First-principles data

## (11-20) rhombohedral YCo2Zn surface in R3m, No. 160, 8.0 Å thin film
HISS results
DOS near EF (about ±0.2 eV): 0.379 states/eV per atom
spin polarization ratio near the Fermi energy: -8.71 %
largest on-site spin moment: 1.999 μ_B

## monoclinic BaSi2 in C2/m, No. 12, gallium at the silicon position (Ga_{Si}) (site 2 of 2), 1 out of 16
DFT-PBEsol results
a: 12.21 Å
b-axis lattice constant: 4.185 Å
lattice constant c: 7.226 Å
average distance from the dopant site to its 3 nearest neighbors: 2.509 Å
relative change in volume per atom: 1.119 %

## Y6NiIn2 in P-62m, neutral Y vacancy (14-fold site), 27-atom cell
DFT-r2SCAN results
DOS near EF (about ±0.4 eV): 1.116 states/eV per atom

## Fe3Ni in R-3m
HISS results
theoretical Eg: 0.0 eV

## (100) tetragonal NbCu2 surface in I4/mmm, No. 139, 6.8 Å thin film
DFT (LDA) results
E_vac − EF: 4.6 eV

## (110) tetragonal VB surface in I41/amd, No. 141, 5.3 Å thin film
DFT-r2SCAN results
DOS near EF (about ±0.2 eV): 0.463 states/eV per atom

## AuInTe2, ultrathin sheet
HSE12 results
E_vac − E_VBM: 6.4 eV

## (001) tetragonal ThPt2 surface in I4/mmm, No. 139, 21.5 Å thin film
DFT-HSE06 results
theoretical Eg: 0.0 eV
experiment: bulk ThPt2 (I4/mmm): band gap = 0 eV (metallic, no gap)